First-principles data

## Mg4CaO5 (Immm)
GGA-PBE results
remark: doubtful; without LO-TO splitting
ω<sub>max</sub>(Γ): 607 cm⁻¹

## ThP (Pm-3m)
GGA-PBEsol results
remark: without LO-TO splitting
ω<sub>max</sub>(Γ): 209 cm⁻¹

## InScO<sub>2</sub> (P6<sub>3</sub>/mmc, #194)
GGA-PBEsol results
remark: without LO-TO splitting
ω<sub>max</sub>(Γ): 594 cm⁻¹

## GaAl2Sb3 (Imm2), +0.75% uniaxial strain along [010]
GGA-PBEsol results
remark: without LO-TO splitting
ω<sub>max</sub>(Γ): 311 cm⁻¹

## 4H-SiC (P6<sub>3</sub>mc, #186), (0001) biaxial strain, ε = +1.2%
GGA-PBE results
remark: without LO-TO splitting
ω<sub>max</sub>(Γ): 887 cm⁻¹
measured: unstrained SiC (3C (zinc blende), F-43m): highest zone-centre phonon 797.5 cm⁻¹ (292 K, FTIR reflectance)

## Cu<sub>2</sub>GaScO<sub>4</sub> (P-3m1, #164)
vdW-DF-cx results
remark: without LO-TO splitting
ω<sub>max</sub>(Γ): 737 cm⁻¹

## hexagonal ZnTe (P6<sub>3</sub>mc, #186), ε<sub>biax</sub> = +1% in the (0001) plane, all other strains zero
GGA-PBE results
remark: without LO-TO splitting
ω<sub>max</sub>(Γ): 165 cm⁻¹
measured: unstrained ZnTe (F-43m): highest zone-centre phonon 176.8 cm⁻¹ (inelastic neutron scattering at room temperature)

## SrCa<sub>2</sub>F<sub>6</sub> (P-3m1, #164)
SevenNet-l3i5 (machine-learned potential) results
remark: without LO-TO splitting
ω<sub>max</sub>(Γ): 354 cm⁻¹

## sulvanite Cu<sub>3</sub>NbS<sub>4</sub>, uniaxial strain ε = -1% along [001]
DFT-LDA results
remark: without LO-TO splitting
ω<sub>max</sub>(Γ): 443 cm⁻¹
measured: unstrained Cu3NbS4 (P-43m): highest zone-centre phonon 440 cm⁻¹ (infrared reflectivity)

## Li2InGa2As (P3m1)
PET-OMAD-S (machine-learned potential) results
remark: without LO-TO splitting
ω<sub>max</sub>(Γ): 241 cm⁻¹

## wurtzite Si<sub>0.5</sub>Ge<sub>0.5</sub> (P6<sub>3</sub>mc, #186)
GGA-PBE results
remark: without LO-TO splitting
ω<sub>max</sub>(Γ): 399 cm⁻¹
measured: Si0.5Ge0.5 (diamond-type random alloy, Fd-3m): highest zone-centre phonon 490 cm⁻¹ (film, 300 K, Raman scattering)

## HgSb<sub>3</sub> (Pm-3m, #221)
DFT-LDA results
remark: without LO-TO splitting
ω<sub>max</sub>(Γ): 81 cm⁻¹

## Ge<sub>5</sub>Si<sub>7</sub> (P3m1, #156)
GGA-PBE results
remark: without LO-TO splitting
ω<sub>max</sub>(Γ): 481 cm⁻¹

## BaSrHgBi<sub>2</sub> (P3m1, #156)
PET-OMAD-S (machine-learned potential) results
remark: without LO-TO splitting
ω<sub>max</sub>(Γ): 120 cm⁻¹

## CuAl<sub>3</sub> (C2/m, #12), +2.4% strain along [100], no Poisson relaxation
MACE-MPA-0 (machine-learned potential) results
remark: without LO-TO splitting
ω<sub>max</sub>(Γ): 290 cm⁻¹

## ordered Sn<sub>0.5</sub>Ge<sub>0.5</sub>SSe (Pm, #6), uniaxial strain ε = +0.8% along [001]
DFT-LDA results
remark: without LO-TO splitting
ω<sub>max</sub>(Γ): 331 cm⁻¹

## B2 RuAl (Pm-3m), -1.5% uniaxial strain along [001]
DFT-LDA results
remark: without LO-TO splitting
ω<sub>max</sub>(Γ): 330 cm⁻¹

## ScSbSe<sub>2</sub>Te, two-dimensional structure, in-plane strain: +1%, biaxial
MACE-MPA-0 (machine-learned potential) results
remark: without LO-TO splitting
ω<sub>max</sub>(Γ): 263 cm⁻¹

## ordered HgS<sub>0.5</sub>Se<sub>0.25</sub>Te<sub>0.25</sub> (R3m, #160)
PET-OMAD-S (machine-learned potential) results
remark: without LO-TO splitting
ω<sub>max</sub>(Γ): 273 cm⁻¹

## Ti<sub>4</sub>C<sub>3</sub>N (Pm-3m, #221)
GGA-PBEsol results
remark: without LO-TO splitting
ω<sub>max</sub>(Γ): 605 cm⁻¹

## Pt<sub>5</sub>PdGe<sub>2</sub>Si (Amm2, #38)
MACE-MPA-0 (machine-learned potential) results
remark: without LO-TO splitting
ω<sub>max</sub>(Γ): 307 cm⁻¹

## GeTi<sub>3</sub>O<sub>8</sub> (P312, #149)
rigid-ion Morse (force field) results
remark: doubtful; without LO-TO splitting
ω<sub>max</sub>(Γ): 1014 cm⁻¹

## ordered GaP<sub>0.5</sub>As<sub>0.5</sub> (P3m1, #156), (0001) biaxial strain, ε = -3%
GGA-PBEsol results
remark: without LO-TO splitting
ω<sub>max</sub>(Γ): 364 cm⁻¹

## ordered AlTe<sub>0.25</sub>Se<sub>0.5</sub>S<sub>0.25</sub> (P3m1, #156)
PBE+D3(BJ) results
remark: without LO-TO splitting
ω<sub>max</sub>(Γ): 461 cm⁻¹

## heazlewoodite-type Ni<sub>3</sub>Se<sub>2</sub>
DFT-LDA results
remark: without LO-TO splitting
ω<sub>max</sub>(Γ): 293 cm⁻¹

## YAl<sub>4</sub>N<sub>5</sub> (I4/mmm, #139)
GGA-PBEsol results
remark: without LO-TO splitting
ω<sub>max</sub>(Γ): 831 cm⁻¹

## Sn<sub>2</sub>CO<sub>2</sub>, two-dimensional structure, in-plane strain: +3%, biaxial
r²SCAN results
remark: without LO-TO splitting
ω<sub>max</sub>(Γ): 657 cm⁻¹

## Ge<sub>2</sub>Si (C2/m, #12), ε<sub>biax</sub> = +1% in the (001) plane, all other strains zero
Tersoff (force field) results
remark: without LO-TO splitting
ω<sub>max</sub>(Γ): 483 cm⁻¹

## In<sub>2</sub>GaAsSb<sub>2</sub> (P3m1, #156), at 4.5 GPa
RPBE results
remark: without LO-TO splitting
ω<sub>max</sub>(Γ): 218 cm⁻¹

## BaCaNI (Pmm2, #25)
GGA-PBE results
remark: without LO-TO splitting
ω<sub>max</sub>(Γ): 397 cm⁻¹

## ordered Mg<sub>0.5</sub>Hg<sub>0.5</sub>S (R3m, #160)
GGA-PBE results
remark: without LO-TO splitting
ω<sub>max</sub>(Γ): 316 cm⁻¹

## ordered Hf<sub>0.2</sub>Zr<sub>0.8</sub>S<sub>2</sub> (R-3m, #166)
MACE-MPA-0 (machine-learned potential) results
remark: without LO-TO splitting
ω<sub>max</sub>(Γ): 326 cm⁻¹